First-principles data

r2SCAN meta-GGA run on fcc zirconium finished: V/N = 23.3 Å³ per atom [experiment: Zr (Im-3m): volume = 23.72 Å³/atom (diffraction)]
DFT (PBEsol) run on NiSi3P4 [I-42m, #121], +2% biaxial strain parallel to (001) finished: V/N = 17.7 Å³ per atom [experiment: unstrained NiSi3P4 (I-42m): volume = 17.22 Å³/atom (diffraction)]
BLYP run on MgS [F-43m] finished: V/N = 23.7 Å³ per atom [experiment: MgS (Fm-3m): volume = 17.61 Å³/atom (diffraction)]
LAK run on C54 titanium disilicide finished: V/N = 14.1 Å³ per atom [experiment: volume = 14.14 Å³/atom (diffraction)]
DFT (PBE) run on beta-Sn [I41/amd] finished: V/N = 28.4 Å³ per atom [experiment: volume = 27.05 Å³/atom (diffraction)]
r2SCAN meta-GGA run on Heusler LuPd2Sn finished: V/N = 18.6 Å³ per atom [experiment: volume = 18.34 Å³/atom (diffraction)]
MACE-MPA-0 (machine-learned potential) run on alpha-Ta2C [P-3m1], at 3 GPa finished: V/N = 13.7 Å³ per atom [experiment: Ta2C (P-3m1) at ambient pressure: volume = 13.77 Å³/atom (293 K, diffraction)]
PET-OMAD-S (machine-learned potential) run on NiRuAl2 [Fm-3m, #225] finished: V/N = 12.4 Å³ per atom